At the HSE06 level, MgZn2NiO4 (magnesium zinc nickel oxide) (Cmmm) shows a V/N of 9 A^3/atom.
At the EAM (force field) level, the Pt-Pd compound PtPd5 (C2/m) shows a V/N of 15 A^3/atom.
According to r2SCAN+D4, KSr2BiO5 (Immm) has a V/N of 17 A^3/atom.
At the r2SCAN level, Sr2Au2Sn (C2/m) shows a V/N of 27 A^3/atom.
As measured, LaCoO3 (Pm-3m) has a volume of 11.15 Å³/atom (diffraction). According to MACE-MPA-0 (machine-learned potential), LaCoO3 (Pnma) has a V/N of 12 A^3/atom.
At the r2SCAN level, Ba2AuN2 (barium gold nitride) (C2/c) shows a V/N of 25 A^3/atom.
At the r2SCAN level, the Mo-Rh-Al-Ni compound Mo8Rh4Al3Ni (I4/mmm) shows a V/N of 15 A^3/atom.
According to r2SCAN+rVV10, CdGeIn2Se4 (I-42m) has a V/N of 26 A^3/atom.
At the PBEsol level, the Dy-Ti-Ga compound DyTi2Ga4 (I4/mmm) shows a V/N of 17 A^3/atom.
According to r2SCAN, the Nb-Ru-Ni-Al compound NbRuNiAl (F-43m) has a V/N of 14 A^3/atom.
According to vdW-DF2, BePbSb2 (beryllium lead antimonide) (I-42d) has a V/N of 33 A^3/atom.
According to PBEsol, the Ir-Rh compound Ir3Rh5 (P4/mmm) has a V/N of 14 A^3/atom.